First-principles data

evGW0 gives SrCa2F6 (P-3m1, No. 164) a calculated band gap Eg of 11.6 eV.
r2SCAN+U predicts that Rb2UTcO6 (Fm-3m, No. 225) has a max. atomic moment of 1.61 Bohr magnetons, a net magnetization of 0.00 T and a ferromagnetic stabilization energy relative to the lowest competing magnetic order of -38.4 meV per magnetic atom.
r2SCAN+U+rVV10 predicts that CoN2O2F4 (P-1, No. 2) has a V/N of 12 Å³ per atom.
r2SCAN predicts that silver metaniobate (R3c, No. 161) has a total magnetic moment per atom of 0.0 μB per atom.
In experiments on BaCuSF (P4/nmm), the band gap is 3.2 eV (298 K, bulk sample, undoped). HSE06 gives barium copper sulfide fluoride (Cmcm, No. 63) a calculated band gap Eg of 2.3 eV.
PBE predicts that La2YPt2 (P4/mbm, No. 127) has a V/N of 26 Å³ per atom.
Measurements on CoV2O6 (C2) find a volume of 11.12 Å³/atom (diffraction). r2SCAN+U predicts that cobalt(II) metavanadate (C2/c, No. 15) has a V/N of 21 Å³ per atom.
r2SCAN+U gives Be2CoMnO4 (Pc, No. 7) a volumetric mass density of 4.37 g/cm^3 and a ΔE vs. competing phases of 49 meV per atom.
DD-r2SCANH with spin-orbit coupling gives CsRbCl2 (Fm-3m) a lowest direct band-to-band transition energy minus band gap in DD-r2SCANH of 0.00 eV.
r2SCAN+U+rVV10 gives Cs2CrBr4 (P4/mmm) a total magnetic moment per atom of 0.0 μB per atom.
r2SCAN gives CoRh3C (Pm-3m, No. 221) a V/N of 13 Å³ per atom.
r2SCAN predicts that Rb3NiO2 (P42/mnm) has a calculated lowest direct bandgap of 0.84 eV.
r2SCAN+D4 predicts that C5H2N2Cl6 (C2, No. 5) has a volumetric mass density of 1.94 g/cm^3 and a ΔE vs. competing phases of 138 meV per atom.
r2SCAN gives Ta2FePtSn2 (R3m) (no spin) a modulus of rigidity (G) of 81 GPa and an E-modulus of 212 GPa.
r2SCAN+rVV10 predicts that Cs2Ra2V3F12 (R-3, No. 148) (remark: the magnetic order is undecided) has a total magnetic moment per atom of 0.2 μB per atom.
PBE gives Ti2W3SiC4 (P6_3/mmc, No. 194) (non-spin-polarized) a V/N of 11 Å³ per atom.
r2SCAN+U gives Co(ClO2)Cl2 (Cmcm, No. 63) a volumetric mass density of 2.68 g/cm^3 and a ΔE vs. competing phases of 89 meV per atom.
r2SCAN+rVV10 predicts that Zn2SnS4 (Imma) has a V/N of 20 Å³ per atom.
HSE06 gives AcGeO2N (P2_1, No. 4) a calculated lowest direct bandgap of 4.27 eV, a volumetric mass density of 7.20 g/cm^3 and a ΔE vs. competing phases of 64 meV per atom.
r2SCAN+rVV10 predicts that AgRhF4 (P-42_1m, No. 113) has a V/N of 14 Å³ per atom.
HSE06 predicts that Rb2K4SbP (R-3m, No. 166) has a calculated band gap Eg of 1.6 eV.
PBE gives HfVW (Imma, No. 74) a total magnetic moment per atom of 0.0 μB per atom.
r2SCAN gives FeCo2Ni2Al3 (Fmmm) a V/N of 12 Å³ per atom.
r2SCAN predicts that BaFeAsH (P4/nmm, No. 129) has a calculated band gap Eg of 0.4 eV.